| Compound | Space group | System | Functional | Remark | Result | measured |
|---|---|---|---|---|---|---|
| 1:2 ordered perovskite Nb2CoBa3O9 | - | +2.25% [0001]/[11-20] shear strain | PBEsol | - | average DOS within approximately ±0.4 eV of the Fermi level 0.226 states/eV per atom; spin polarization near the Fermi level -95.66 %; largest on-site spin moment 2.582 μ_B; strain energy Es 1.272 meV/atom; shear stress σs 1.427 GPa | unstrained Nb2CoBa3O9 (P-3m1): ordered moment 0.97 μB (for Co, 0.24 K, neutron powder diffraction) |
| SrHOCl | P63mc | +2.25% biaxial strain in the (11-20) plane, other dimensions held | MS-PBEl | - | me* 0.45 m_0 | - |
| hexagonal GeO2 | - | uniaxially strained by -3% along [0001] | AM05 | - | me* 0.43 m_0 | - |
| ZnB2C8N8 | P-3m1 | - | rev-vdW-DF2 | - | volume per atom 15 Å^3/atom | - |
| chalcopyrite AlAgSe2 | - | -0.5% isotropic strain within the (001) plane | DD-RSH-CAM | - | computed direct band gap 2.685 eV | unstrained AlAgSe2 (I-42d): band gap 2.5 eV |
| AgNaIn2Te4 | I-4 | - | r2SCAN0 | - | computed energy band gap 2.3 eV | - |
| NiPt2Ge | Fmmm | - | RPA@r2SCAN | - | E_f -0.3 eV/atom | - |
| GaMo | I41/amd | - | r2SCAN | - | average DOS within approximately ±0.4 eV of the Fermi level 0.652 states/eV per atom | - |
| LiGeBiS3 | P3m1 | - | PBEsol | without LO-TO splitting | ω_max(Γ) 290 cm-1 | - |
| C9H8BrNO | P-1 | - | rVV10 | - | E_f -0.1 eV/atom | - |
| Pd2Co | Immm | - | WC | - | net magnetic moment μ 0.9 μB/atom | - |
| WNb2TaC4 | R-3m | R-3m configuration, 40% heteroatomic pairs | PBEsol | - | average DOS within approximately ±0.4 eV of the Fermi level 0.374 states/eV per atom; relative energy vs. the R3m ordering with 20% heteroatomic pairs -3.915 meV/atom | - |